Computed values

At the HSE06 level, La2B8O15 [P2/c] shows a theoretical E_gap of 7.12 eV.

According to r2SCAN+rVV10, 2H-tungsten(IV) telluride has a theoretical E_gap of 1.14 eV. Measurements on WTe2 (6-layer polytype, Pmn21) find a band gap of 0.03 eV (film, doped, 2 layers, 10 K, ARPES).

At the r²SCAN level, Y2IrO6 [P21/c] shows a theoretical E_gap of 0.66 eV.

According to HSE06+D3, ZnC3H9P2O6N·H2O [P-1] has a theoretical E_gap of 6.93 eV.

According to HSE06, CaSiAs2 [I-42d] has a theoretical E_gap of 1.55 eV.

At the HSE06 level, skutterudite Co2Sn3Se3 shows a theoretical E_gap of 0.93 eV.

According to HSE06, CaAl2Si2 [P-3m1] has a theoretical E_gap of 0.00 eV. In experiments on it, the band gap is 0 eV (CaAl2Si2 type, a metal, no gap).

According to HSE06, BaCu2O4 [I41/a] has a theoretical E_gap of 2.23 eV.

According to HSE06, MgCoRhS4 [Imma] has a theoretical E_gap of 2.05 eV.

At the r²SCAN level, neodymium(III) nitride (NdN) [P63mc] (remark: 4f levels left out) shows a theoretical E_gap of 1.76 eV.

According to HSE06, RhIrSe3 [P21/c] has a theoretical E_gap of 0.72 eV.

According to HSE06, Ca7Ge4Cl28 [P-1] has a theoretical E_gap of 5.03 eV.

According to HSE06, K3NaTa4O12 [R3m] has a theoretical E_gap of 3.67 eV.

At the HSE06 level, HfZr2O3 [P-62m] shows a theoretical E_gap of 0.26 eV.

According to HSE06, La3BiO3 [C2/c] has a theoretical E_gap of 0.87 eV.

According to r²SCAN, Nb2MoTc2 [P4mm] has a theoretical E_gap of 0.00 eV.

According to PBEsol, Zr3Al [Pm-3n] has a theoretical E_gap of 0.00 eV. Experiment gives Zr3Al (Pm-3m) a band gap of 0 eV (a metal, no gap).

According to HSE06, BONH2 [P1] has a theoretical E_gap of 5.40 eV.

At the r2SCAN+U level, Nb7V2O10 [P4/mmm] shows a theoretical E_gap of 0.00 eV.

At the HSE06 level, InHf2O4N [Cmcm] shows a theoretical E_gap of 4.33 eV.

At the GW (G0W0@r2SCAN) level, Mg2CdTe3 [P3m1] (start: r²SCAN) shows a theoretical E_gap of 2.88 eV.

At the HSE06 level, Be3P2 [P-421m] shows a theoretical E_gap of 0.41 eV.

According to HSE06, BePd2S3 [P-4m2] has a theoretical E_gap of 1.39 eV.

At the DD-RSH-CAM with spin-orbit coupling level, GeOsS [Pmn21] shows a theoretical E_gap of 1.03 eV.